crystal & space group & case & experiment & theory & remark & result \\
\hline
PdSe$_6$Ta$_2$ & C2/m & - & - & rev-vdW-DF2 & - & N(E) within ~0.2 eV of E$_F$ 0.507 states/eV per atom \\
NbCo4Mo & C2/m & - & - & DFT-r2SCAN & - & N(E) within ~0.2 eV of E$_F$ 0.738 states/eV per atom; electron spin polarization in an energy window around E$_F$ -34.44 %; shear modulus (VRH average) 73.69 GPa; Young's modulus (Voigt–Reuss–Hill average) 196.7 GPa; largest atomic spin magnetic moment 1.496 μ_B; Voigt-Reuss-Hill Poisson ratio ν$_{VRH}$ 0.334 \\
Ge$_3$SiSn$_4$ & R3m & - & - & DFT-HSE06 & - & N(E) within ~0.2 eV of E$_F$ 0.051 states/eV per atom \\
Co$_2$Mg$_3$Y$_4$ & P2/m & under uniaxial strain of +1.5% in the [100] direction & - & DFT-HSE06 & - & N(E) within ~0.2 eV of E$_F$ 0.558 states/eV per atom \\
La3Zn2N3P2 & I4/mmm & - & - & optB88-vdW & - & N(E) within ~0.2 eV of E$_F$ 0.432 states/eV per atom \\
W2Ru3Ni & Cm & -2.4% biaxial strain in the (100) plane & - & optPBE-vdW & - & N(E) within ~0.2 eV of E$_F$ 1.049 states/eV per atom; elastic strain energy 17.59 meV/atom; average in-plane stress (tensile positive) -7.454 GPa \\
HgS & P3121 & - & - & rev-vdW-DF2 & - & N(E) within ~0.2 eV of E$_F$ 0.363 states/eV per atom; relative energy vs. the P3221 polymorph 116.1 meV/atom \\
AlCu$_2$Rh$_2$Ti$_3$ & Pmm2 & - & - & WC & - & N(E) within ~0.2 eV of E$_F$ 0.908 states/eV per atom \\
Ag$_3$AuBa$_2$Pb$_4$ & P-4m2 & - & - & DFT-PBEsol & - & N(E) within ~0.2 eV of E$_F$ 0.514 states/eV per atom \\
La2Fe2O3S2 & I4/mmm & -2.4% uniaxial strain along [110] & unstrained La2Fe2O3S2 (anti-Sr2MnO2Mn2Sb2 type, tetragonal, I4/mmm): ordered moment = 3.3 μB (for Fe, 1.8 K, neutron powder diffraction) & DFT-PBEsol & - & N(E) within ~0.2 eV of E$_F$ 0.550 states/eV per atom; electron spin polarization in an energy window around E$_F$ -29.26 %; largest atomic spin magnetic moment 2.903 μ_B; elastic strain energy 4.862 meV/atom; applied uniaxial stress (σ > 0 for tension) -3.780 GPa \\
Li$_8$Mg & I4/mmm & - & - & DFT-HSE06 & - & N(E) within ~0.2 eV of E$_F$ 0.391 states/eV per atom \\
UFeSn & P-62m & - & - & PBEsol+SOC & doubtful & N(E) within ~0.2 eV of E$_F$ 2.486 states/eV per atom; largest atomic spin magnetic moment 0.005 μ_B \\
CoFeSi & P6$_3$/mmc & - & - & rev-vdW-DF2 & - & N(E) within ~0.2 eV of E$_F$ 1.059 states/eV per atom; electron spin polarization in an energy window around E$_F$ -46.33 %; largest atomic spin magnetic moment 1.912 μ_B \\
C$_3$In$_2$Zr$_5$ & R-3m & - & - & DFT-HSE06 & - & N(E) within ~0.2 eV of E$_F$ 0.202 states/eV per atom \\
CrPt & Pmma & - & - & TM & not the ground state; doubtful & N(E) within ~0.2 eV of E$_F$ 0.791 states/eV per atom; Fermi-surface average of v$_F$ 3.070 10⁵ m/s \\
AlB$_2$Fe$_2$ & Cmmm & - & ordered moment = 1.3 μB (for Fe, 8 K, neutron powder diffraction) & DFT-HSE06 & - & N(E) within ~0.2 eV of E$_F$ 0.105 states/eV per atom; electron spin polarization in an energy window around E$_F$ 53.10 %; largest atomic spin magnetic moment 1.697 μ_B \\